Within DFT-PBEsol, SrS₃ [Aea2, orthorhombic] is found to have a cell volume per atom of 24.0 Å3/atom. Within DFT-PBEsol, LiBS₂ [I4̄2d, tetragonal] is found to have a cell volume per atom of 14.5 Å3/atom. Mg₂TiGeO₆ [Amm2, orthorhombic] (m/n superlattice, m = 2, n = 2) was studied in rigid-ion Morse (force field), where its cell volume per atom equals 9.7 Å3/atom. InBiTe₂ [R3̄m, rhombohedral] was studied in N12, where its cell volume per atom equals 33.3 Å3/atom. Co₂PtNi₃ [Amm2, orthorhombic] was studied in EAM (force field), where its cell volume per atom equals 11.4 Å3/atom. Within DFT-PBEsol, Ni₅CuSb₂ [R3̄m, rhombohedral] is found to have a cell volume per atom of 12.7 Å3/atom. Zr2PdAuGa2 [P-6m2] (1 + 1 superlattice) was studied in DFT (LDA), where its cell volume per atom equals 16.8 Å3/atom. matlockite-type BaFI [P4/nmm] was studied in DFT (LDA), where its cell volume per atom equals 26.8 Å3/atom. Measurements on it find a volume of 28.74 Å³/atom (diffraction). Within MACE-MPA-0 (machine-learned potential), Hf₂CTe [R3m, rhombohedral] is found to have a cell volume per atom of 17.3 Å3/atom. Within r2SCAN+rVV10, Ta₂SnMoS₆Se₂ [Pm, monoclinic] (m/n superlattice, m = 2, n = 2) is found to have a cell volume per atom of 21.1 Å3/atom. Mn₂CoGa [F4̄3m, cubic] was studied in DFT (r2SCAN) (remark: doubtful: the run may have ended in a false, metastable or unconverged electronic or spin state), where its cell volume per atom equals 12.8 Å3/atom. LaScZr2P4 [P2/m] (1 + 1 superlattice) was studied in DFT (r2SCAN), where its cell volume per atom equals 20.7 Å3/atom. Within MACE-MPA-0 (machine-learned potential), C15 GdAl₂ is found to have a cell volume per atom of 20.6 Å3/atom. ordered Cd₀.₅Hg₀.₅Te [P4/mmm, tetragonal] (m/n superlattice, m = 1, n = 1) was studied in DFT-PBEsol, where its cell volume per atom equals 27.1 Å3/atom. Within MACE-MPA-0 (machine-learned potential), In2AsP [P4/nmm] (2 + 2 superlattice) is found to have a cell volume per atom of 22.3 Å3/atom. TiNbCoNiCu₂ [P3̄m1, trigonal] (m/n superlattice, m = 2, n = 2) was studied in DFT (r2SCAN), where its cell volume per atom equals 12.8 Å3/atom.